compound	symmetry	case	theory	remark	result	experiment
CoRhWMo	Pmmm	m/n superlattice, m = 1, n = 1	DFT-HSE06	-	D(E) averaged from about 0.4 eV below to about 0.4 eV above EF 0.445 states/eV per atom	-
Cr₂ZrSe	Cmcm	-	DFT-PBEsol	not the ground state; doubtful	formation energy from the elements -0.18 eV/atom	-
AlPdNi	P4/nbm	m/n superlattice, m = 2, n = 2	DFT-PBEsol	-	formation energy from the elements -0.40 eV/atom	-
W₃Mo₃Ta₂	Pmmm	m/n superlattice, m = 1, n = 1	DFT-PBEsol	-	formation energy from the elements -0.11 eV/atom	-
Mn₂TaHf	P4/mmm	-	OFR2	-	total magnetic moment per atom 0.12 μ_B/atom	-
KRbO₂	Aem2	m/n superlattice, m = 1, n = 1	rSCAN	doubtful: it includes the strain energy of another functional's geometry	formation energy from the elements -1.16 eV/atom	-
MnPd2Pt2Ni3	P4/nmm	2 + 2 superlattice	PET-OMat-S (machine-learned potential)	-	bulk modulus B 156 GPa	-
Cu2C2N2SeS	P3m1	1 + 1 superlattice	DFT-PBEsol	-	conduction-band effective mass 0.47 m0	-
NiCoMn₂Si₂	Pmc2₁	m/n superlattice, m = 1, n = 1	optB88-vdW	-	D(E) averaged from about 0.4 eV below to about 0.4 eV above EF 0.711 states/eV per atom; spin polarization near the Fermi level -11.76 %; maximum atom-resolved spin moment 2.526 μ_B	-
PbAgLa₂	Fm3̄m	-	DFT-PBEsol	-	formation energy from the elements -0.44 eV/atom	-
A15 IrMo₃	-	-	rMS-RPBEl	-	D(E) averaged from about 0.4 eV below to about 0.4 eV above EF 1.080 states/eV per atom	-
Cr3Si-type PtMo₃	-	-	PET-MAD-S 1.6 (machine-learned potential)	-	average volume per atom 15.5 Å3/atom	volume 15.50 Å³/atom (diffraction)
Ag₂AuNi	R3m	-	DFT-r2SCAN	-	formation energy from the elements 0.13 eV/atom	-
GaZnPO	Pmc2₁	-	WC	doubtful: it includes the strain energy of another functional's geometry	formation energy from the elements -0.77 eV/atom	-
L10 IrV	-	-	TPSS	-	formation energy from the elements -0.50 eV/atom	-
AuPt₈NiRu₂	Pmm2	m/n superlattice, m = 2, n = 2	DFT-PBEsol	doubtful	total magnetic moment per atom 0.14 μ_B/atom	-
MnP-type NiSi	Pnma	-	PBEsol+DMFT	-	calculated band gap 0.00 eV	band gap 0 eV (a metal, no gap)
TaScN₂	R3m	-	DFT-PBEsol	-	formation energy from the elements -1.74 eV/atom	-
ScCo2Al2	I4/mmm	-	PET-OMat-S (machine-learned potential)	-	formation energy from the elements -0.29 eV/atom	-
Co₃RuTaTi	R3m	-	DFT-HSE06	-	average volume per atom 12.8 Å3/atom	-
SrCaMg4In2O2	P4/mmm	2 + 2 superlattice	OFR2	-	D(E) averaged from about 0.4 eV below to about 0.4 eV above EF 0.329 states/eV per atom	-
Al₂Ag₂La	I4/mmm	-	PET-OMat-S (machine-learned potential)	-	average volume per atom 21.7 Å3/atom	-
GaInAg₂O₄	P2/c	m/n superlattice, m = 2, n = 2	r²SCAN+D4	doubtful	reciprocal of the direction-averaged inverse hole effective mass 0.779 m0	-
GaY₃N	Pm3̄m	-	DFT-PBEsol	-	formation energy from the elements -1.10 eV/atom	-